CaB2F8 (space group C2/m)
functional: HSE06
computed band gap: 10.44 eV

monoclinic Ga₂SeTe₂ (space group Cm)
functional: HSE06
computed widest gap near the Fermi level: 1.954 eV
computed gap between filled and empty levels: 1.954 eV
experimental value: Ga2SeTe2 (defect zincblende, vacancies without long-range order, F-43m): band gap 1.27 eV (optical transmission and reflectance)

orthorhombic Ti₂NbB₄ (space group Immm), neutral missing Ti atom (VTi), 35-atom cell, from the pure elements
functional: N12
remark: doubtful: it includes the strain energy of another functional's geometry
formation energy: 5.74 eV

orthorhombic Zn₈SeTe₇ (space group Pmm2)
functional: M08-SO
onset of strong absorption (10 per μm): 4.434 eV
reflectance at 589 nm: 18.77 %
refractive index at 589 nm: 2.529
refractive index at 193 nm: 3.691

tetragonal ScPdGa₅ (space group P4/mmm), neutral Sc on the Pd site (ScPd), 28-atom cell, from the pure elements
functional: PBEsol
formation energy: 2.08 eV

monoclinic silicon ditelluride (SiTe₂) (space group C2/c), neutral Li interstitial (Liᵢ), 36-atom cell
functional: rVV10
largest shift of a host atom: 0.185 Å

BaZn2Ga6 (space group P4/mmm)
functional: HSE06
remark: doubtful
density of states within about 0.4 eV of the Fermi level: 0.307 states/eV per atom

tetragonal WMoCr(100) (space group P4/nmm), 7.6 Å film
functional: HSE06
work function: 3.89 eV

SrCa3Zn8 (space group P3m1)
functional: r2SCAN
lattice constant a: 5.638 Å
lattice constant c: 8.786 Å

Ba2Pt3Ga (space group Pmm2)
functional: r2SCAN
density of states within about 0.4 eV of the Fermi level: 0.482 states/eV per atom

Cs3RbNa2As2 (space group P3m1)
functional: PBEsol
formation energy: -0.34 eV/atom

Ti2Si5C7 (space group R3m)
functional: DSH
computed widest gap near the Fermi level: 1.789 eV
computed gap between filled and empty levels: 1.789 eV